DFT results

Formula; Symmetry; System; experiment; Functional; Mean atomic volume [A^3/atom]
orthorhombic WTaSi4; Pmma, orthorhombic; -; -; SevenNet-0 (machine-learned potential); 14.4
SrZrO3; Pm-3m; at 12 GPa; SrZrO3 (Pnma) at ambient pressure: volume 13.79 Å³/atom (diffraction); SevenNet-l3i5 (machine-learned potential); 13.8